Crystal, Space group, Case, observed, Theory, Result
AlGaInSb₃, "Cm, No. 8", [001] axis strained uniaxially by +3%, -, DFT (PBEsol), min. optical phonon freq. at Γ (imag. as negative) 44.41 cm^-1
rock-salt VN, Fm-3m, at 16 GPa, VN (Fm-3m) at ambient pressure: volume = 8.77 Å³/atom (diffraction), GFN1-xTB (tight binding), average volume per atom 8 A^3/atom